DFT results

1. TiAuLi₂ in P4/mmm, at the lattice parameters of TiAuCu₂: PBEsol density of electronic states g(E) within roughly 0.2 eV on either side of the Fermi level 0.733 states/eV per atom, average electron speed at the Fermi level 2.689 10⁵ m/s, spin polarization around the Fermi energy -1.82 %, maximum atom-resolved spin moment 0.725 μ_B
2. WTi2ReS8 in P-6m2, -0.8% biaxial strain in the (0001) plane: PBE+D3(BJ) (remark: doubtful: the average over energy may be far from the value at the Fermi level itself, and can even change the other way) density of electronic states g(E) within roughly 0.4 eV on either side of the Fermi level 0.374 states/eV per atom, spin polarization around the Fermi energy 11.99 %
3. chalcopyrite AgInS₂: LDA volume per atom 23.3 Å3/atom [experiment: volume 24.16 Å³/atom (diffraction)]
4. GaAl₂As₃ in P3̄m1: r2SCAN volume per atom 18.5 Å3/atom
5. TiRuIrAl in P4mm, at 9 GPa: PET-OMat-S+D3(BJ) (machine-learned potential) lowest optical-branch frequency at the BZ center (negative for an imaginary mode) 156.8 cm⁻¹
6. Sr2IrNiO6 in I4/m: MACE-MPA-0 (machine-learned potential) volume per atom 12.7 Å3/atom
7. ZrTaNb₄N₆ in P3m1, under an applied pressure of 15 GPa: LDA density of electronic states g(E) within roughly 0.4 eV on either side of the Fermi level 0.422 states/eV per atom
8. MoReTe₄ in P6̄m2: LDA volume per atom 23.9 Å3/atom
9. chalcopyrite CuInS₂: PBEsol unit cell dimension a 5.484 Å, c-axis lattice parameter 11.05 Å, mass density 4.845 g/cm³, mean nearest-neighbour (NN) spacing 2.334 Å, shortest Cu–X distance (X any atom) 2.284 Å [experiment: a = 5.528, c = 11.08 Å (chalcopyrite, 298 K), density 4.75 g/cm³ (chalcopyrite)]
10. Cd₂HgZn₃S₆ in P3m1: MACE-MPA-0+D3(BJ) (machine-learned potential) GH 18.05 GPa, Young's modulus E in the Hill approximation 49.49 GPa, second-order elastic constant C11 87.19 GPa, second-order elastic constant C12 51.82 GPa, second-order elastic constant C13 44.32 GPa, second-order elastic constant C33 123.9 GPa
11. ordered Hg₀.₅Zn₀.₅S in P6₃mc, [11̄00] axis strained by +2.25%, remaining dimensions unchanged: PBE (remark: doubtful: the gap is so narrow that the bands may be inverted) directionally averaged hole effective mass (harmonic mean) 0.135 m₀
12. In₂AlN₂As in P3m1: SevenNet-0 (machine-learned potential) (remark: without LO-TO splitting) maximum zone-center phonon frequency (no LO-TO splitting) 673 cm⁻¹